{"formula": "Ba-Pt-Hg compound Ba2PtHg", "sg": "Fm-3m, no. 225", "xc": "anisotropic Eliashberg theory in PBEsol", "superconducting transition temperature from anisotropic Eliashberg theory [K]": 1.1}
{"formula": "YRh6Si3B", "sg": "P-6m2, no. 187", "xc": "anisotropic Eliashberg theory in PBEsol", "superconducting transition temperature from anisotropic Eliashberg theory [K]": 0.0}
{"formula": "Ti-Tc-Zn compound Ti5Tc2Zn", "sg": "P4/mmm, no. 123", "xc": "anisotropic Eliashberg theory in PBEsol", "superconducting transition temperature from anisotropic Eliashberg theory [K]": 6.6}
{"formula": "lutetium thorium sulfide LuThS2", "sg": "R-3m, no. 166", "xc": "anisotropic Eliashberg theory in PBEsol", "superconducting transition temperature from anisotropic Eliashberg theory [K]": 0.0}
{"formula": "NiAs-type AlAs", "sg": "P63/mmc, no. 194", "xc": "anisotropic Eliashberg theory in PBEsol", "superconducting transition temperature from anisotropic Eliashberg theory [K]": 0.5}
{"formula": "L12 Cu3Au", "sg": "Pm-3m", "xc": "anisotropic Eliashberg theory in PBEsol", "superconducting transition temperature from anisotropic Eliashberg theory [K]": 0.0}
{"formula": "strontium nickel antimonide SrNiSb", "sg": "I41md, no. 109", "xc": "anisotropic Eliashberg theory in PBEsol", "superconducting transition temperature from anisotropic Eliashberg theory [K]": 0.0}
{"formula": "barium rhodium phosphide BaRh2P2", "sg": "I4/mmm, no. 139", "experiment": "superconducting temperature 1 K (by resistivity and heat capacity, on single crystals)", "xc": "anisotropic Eliashberg theory in PBEsol", "superconducting transition temperature from anisotropic Eliashberg theory [K]": 1.4}